DFT results

At the PBEsol+D3 level, a 2D form of BiSb3Se3Te3 [No. 8] (1L) shows a computed band gap of 0.8 eV. At the HSE06@PBE level, a 2D form of α-germanium selenide [No. 62] (number of layers: 4) shows an ionization energy of 4.8 eV. In the lab, GeSe (orthorhombic layered, Pnma) shows an ionisation energy of 5.48 eV (XPS). According to PBEsol+D3(BJ), a (100) slab of ordered Ga0.2Al0.8P [No. 82] (film thickness 8.7 Å) has an electron affinity of 4.9 eV. At the r2SCAN+rVV10 level, a 2D form of PtS2 (platinum disulfide) [No. 164] (number of layers: 3) shows an ionization energy of 5.6 eV. At the GGA-PBEsol level, ZnCdHg10Te12 [No. 1] shows a density of 8.685 g/cm³, a mean distance to the nearest neighbour of 2.727 Å, a lattice constant a of 8.954 Å, a lattice constant b of 8.955 Å, a lattice constant c of 11.02 Å and a mean distance from Cd to its 4 nearest neighbours of 2.860 Å. According to PBEsol+D3, a 2D form of BiSbTe3 [No. 11] (number of layers: 2) has a computed band gap of 0.5 eV. At the r²SCAN level, Cu_Ag in La2AuAgSb4 [No. 115] (1-in-4 replacement) shows a density of states within about 0.4 eV of the Fermi level of 0.257 states/eV per atom. According to HSE06@PBE, a sheet of WMoS4 [Cm] (2 layers) has a computed smallest direct gap of 2.232 eV. Experiment gives bulk Mo0.5W0.5S2 (alloy, P63/mmc) a smallest direct gap of 1.86 eV (300 K, A exciton transition energy, exciton binding not added). According to r2SCAN+rVV10, a 2D form of MgSn2GeO4 [No. 6] (number of layers: 2) has a cleavage energy of 0.5 J/m². At the GGA-PBEsol level, a (11-20) slab of delta-tungsten mononitride [No. 187] (film thickness 5.7 Å) shows a work function of 4.5 eV. Experimentally, WN (phase not stated) has a work function of 5 eV. At the optB88-vdW level, a 2D form of ordered Hf0.5Zr0.5S2 [No. 10] (number of layers: 3) shows an electron affinity of 5.7 eV. According to GGA-PBEsol, a (100) slab of ordered Ta0.25Nb0.75N [No. 44] (film thickness 5.9 Å) has a work function of 4.2 eV.